[RPBE] Ru2PtNi (C2/m), on the lattice of Fe2PtNi: computed band-gap energy = 0.00 eV
[DFT-PBEsol] Pt3TiSi4 (Pm, #6), (001) biaxial strain, ε∥ = -2.25%, ε⊥ = 0: computed band-gap energy = 0.00 eV
[DFT-HSE06] TiZr3O6Se2 (Pm, #6): computed band-gap energy = 1.95 eV
[GW (G0W0 from PBE)] cubic BiLi3: computed band-gap energy = 0.90 eV [lab value: band gap 0.7 eV (thermal gap)]
[DFT-PBEsol] YSc2AlN4 (Fmmm): computed band-gap energy = 0.26 eV
[DFT-PBEsol] NiPdGe2 (Pmn21, #31), biaxially strained by -3.6% in the (001) plane: computed band-gap energy = 0.00 eV
[PBE0] MnLi2SiO4 (Fmm2, #42): computed band-gap energy = 5.01 eV
[DFT-r2SCAN] SnPbSi4Ge6 (C222) (remark: doubtful: the gap is so narrow that the bands may be crossed or inverted): computed band-gap energy = 0.14 eV
[GW (G0W0 from PBE)] TiCa2SiO6 (P4/mmm, #123), +1% axial strain in the [110] direction: computed band-gap energy = 3.71 eV
[HSE06@PBE] Cd3TeS2 (Cmc21), +3.6% uniaxial strain along [100], other dimensions held: computed band-gap energy = 1.62 eV
[PBEsol0] AlGaNP (P3m1, #156) (remark: doubtful: the run may have ended in a false, metastable or unconverged electronic or spin state): computed band-gap energy = 0.80 eV
[DFT-PBEsol] Ag2As2S3Te3 (Cm, #8): computed band-gap energy = 0.00 eV
[optB88-vdW] AlGaAsSb (P3m1, #156), biaxially strained by -2% in the (0001) plane: computed band-gap energy = 0.17 eV
[DFT-HSE06] GaIn3Se3S, isolated sheet, biaxial strain ε∥ = +0.75%: computed band-gap energy = 2.16 eV
[GW (G0W0 from PBE)] bromellite (BeO): computed band-gap energy = 10.38 eV [lab value: band gap 10.6 eV (wurtzite)]
[HSE06@PBE] HgBe3S4 (Cm): computed band-gap energy = 2.89 eV
[GW (G0W0 from PBE)] 2H-GaCuO2 (P63/mmc, #194): computed band-gap energy = 1.90 eV [lab value: GaCuO2 (Pna21): band gap 1.47 eV (powder, diffuse reflectance absorption edge)]
[DFT-PBE] rock salt LiCl, +2% axial strain in the [111] direction: computed band-gap energy = 6.08 eV [lab value: unstrained LiCl (NaCl structure, Fm-3m): band gap 9.5 eV (approximate value)]
[DFT-PBEsol] AlScN2 (P-6m2, #187): computed band-gap energy = 1.68 eV
[DFT-PBEsol] TiHfSn2O6 (Amm2, #38), -2.4% axial strain in the [001] direction: computed band-gap energy = 1.90 eV
[DFT-HSE06] AlScO3 (R3c, #161): computed band-gap energy = 6.61 eV
[HSE06@PBE] Sr2HfSnO6 (C2/m), -1% biaxial strain in the (001) plane: computed band-gap energy = 5.73 eV
[PBE0] InScN2 (P3m1), on the lattice of InGaN2: computed band-gap energy = 3.55 eV
[PBE+D3(BJ)] Co5SbO12 (C2/m, #12): computed band-gap energy = 0.00 eV
[PBE0] AlP (F-43m, #216), lattice fixed to that of AlAs: computed band-gap energy = 3.26 eV [lab value: unstrained AlP (zincblende, F-43m): band gap 2.45 eV (298 K, indirect)]
[DFT-PBEsol] ilmenite NbNaO3: computed band-gap energy = 4.13 eV [lab value: NbNaO3 (Pbcm): band gap 3.4 eV (approximate typical value)]
[DFT-PBE] Ge2ZrSiO6 (Pmm2, #25), lattice fixed to that of Ge2ZrTiO6: computed band-gap energy = 1.68 eV
[rVV10] HfTiN (Cmmm), +3% biaxial strain in the (001) plane: computed band-gap energy = 0.00 eV
[DFT-PBE] cubic PbCsCl3, biaxially strained by -1.6% in the (111) plane: computed band-gap energy = 1.86 eV
[DFT-PBE] Hf2ZrNbO8 (Pmm2), +1.5% biaxial strain in the (001) plane, other dimensions held: computed band-gap energy = 0.00 eV
[DFT-PBEsol] Fe6ZrGe6 (P6/mmm, #191), biaxially strained by -1.2% in the (11-20) plane: computed band-gap energy = 0.00 eV
[DFT-PBEsol] Al3Y2Cd3 (P-6m2, #187), lattice fixed to that of Cd3Y2In3: computed band-gap energy = 0.00 eV